Calculated properties

tetragonal WSi2 (I4/mmm), +2.4% uniaxial strain along [110]
functional: revPBE
remark: without LO-TO splitting
maximum zone-center phonon frequency (no LO-TO splitting): 435 1/cm
measured: WSi2 (I4/mmm): highest zone-centre phonon 450 cm⁻¹ (film, Raman scattering)

In2AsBi (P-4m2)
functional: GGA-PBEsol
softest optical mode frequency at q = 0 (negative if unstable): 21.96 1/cm

La<sub>2</sub>YLuO<sub>6</sub> (P3m1, trigonal), +1.5% uniaxial strain along [11-20], other dimensions held
functional: revPBE
calculated energy gap: 3.41 eV

α-cristobalite GeO2 (P41212), +0.8% biaxial strain in the (110) plane
functional: GGA-PBEsol
atomic volume: 15.0 Å^3/atom
measured: unstrained GeO2 (P42/mnm): volume 9.23 Å³/atom (diffraction)

Ga<sub>2</sub>NP (Amm2, orthorhombic)
functional: PBE+D3(BJ)
E<sub>form</sub>: 0.05 eV per atom

ordered MoS<sub>1.5</sub>Se<sub>0.5</sub>, ultrathin sheet, +0.5% biaxial strain in its plane
functional: SevenNet-l3i5 (machine-learned potential)
energy relative to the unstrained structure: 0.658 meV atom⁻¹
mean in-plane 2D stress (positive = tensile): 0.711 N/m

ordered AlP<sub>0.75</sub>As<sub>0.25</sub> (Cm, monoclinic)
functional: GGA-PBE
low-frequency dielectric constant: 10.7

ordered In<sub>0.5</sub>Al<sub>0.5</sub>Bi (F-43m, cubic)
functional: DFT-LDA
remark: doubtful: it includes the strain energy of another functional's geometry
E<sub>form</sub>: 0.06 eV per atom

BaSe (barium selenide) (Fm-3m, cubic), on the lattice of BaTe
functional: r²SCAN
low-frequency dielectric constant: 23.5

chalcopyrite CuTlSe<sub>2</sub>, -0.75% biaxial strain in the (001) plane
functional: PBE+U
energy relative to the unstrained structure: 0.501 meV atom⁻¹
average of the two in-plane principal stresses (tension taken as positive): -0.392 GPa

Ba<sub>2</sub>TiNbO<sub>6</sub> (P4/mmm, tetragonal)
functional: r²SCAN
atomic volume: 13.3 Å^3/atom

InLi<sub>7</sub>O<sub>4</sub> (C2/m, monoclinic)
functional: GGA-PBE
atomic volume: 13.2 Å^3/atom

NbMoCo<sub>6</sub> (P-6m2, hexagonal)
functional: r²SCAN+rVV10
remark: doubtful: it includes the strain energy of another functional's geometry
E<sub>form</sub>: 0.05 eV per atom

Mo<sub>3</sub>S<sub>4</sub>Se<sub>2</sub>, ultrathin sheet, -0.5% biaxial strain in its plane
functional: DFT-LDA
remark: without LO-TO splitting
maximum zone-center phonon frequency (no LO-TO splitting): 460 1/cm

ZnSnO3 (R32)
functional: GGA-PBE
E<sub>form</sub>: -1.50 eV per atom

Ba2ZrTiO6 (P4/mmm)
functional: GGA-PBE
remark: doubtful
hole effective mass (harmonic mean over directions): 1.324 m_e